First-principles data

Compound; Space group; System; measured; Theory; Remark; Result
ilmenite-type NbLiO₃; R3̄, No. 148; tantalum substitutional on lithium (TaLi), 1 out of 8; undoped NbLiO3 (R3c): optical gap 3.7 eV (298 K); M05-2X; doubtful; computed widest gap near the Fermi level 4.014 eV
Al₂CaS₂Se₂; Cccm, No. 66; neutral vacancy on the sulfur sublattice (VS), supercell of 56 atoms; -; hybrid DFT (HSE06); -; "computed widest gap near the Fermi level 3.079 eV; computed gap between filled and empty levels 3.079 eV"
Zn₄Se₃Te; Pmm2, No. 25; -; -; HSE06+D3(BJ); -; "computed widest gap near the Fermi level 2.160 eV; computed gap between filled and empty levels 2.160 eV"
Mo₂ZrO₈; C2/m, No. 12; tungsten substitutional on molybdenum (WMo), 1 out of 8; -; DFT (r2SCAN); doubtful: the cells may differ in a second way, such as a distortion that only some of them made, so their differences needn't come from the stated change; "computed widest gap near the Fermi level 3.514 eV; computed gap between filled and empty levels 3.514 eV"
K₂H₂AlOF₅; Cmcm, No. 63; germanium substitutional on aluminum (GeAl), 1 out of 4; -; DFT (r2SCAN); -; "computed widest gap near the Fermi level 3.588 eV; computed gap between filled and empty levels 0.863 eV"
WMoS2Se2; Pmm2; -; WMoS2Se2 (alloy, P63/mmc): optical gap 1.74 eV (nanostructure, UV-Vis absorbance); hybrid DFT (HSE06); -; "computed widest gap near the Fermi level 1.040 eV; computed gap between filled and empty levels 1.040 eV"
rock-salt ZnO; Fm3̄m, No. 225; -; ZnO (phase not stated): band gap 3.2 eV (near room temperature); DD-PBE0; -; "computed widest gap near the Fermi level 2.675 eV; computed gap between filled and empty levels 2.675 eV"
Mn₃K₂S₄; P2/c, No. 13; -; -; TM; not the ground state; "computed widest gap near the Fermi level 0.567 eV; computed gap between filled and empty levels 0.567 eV"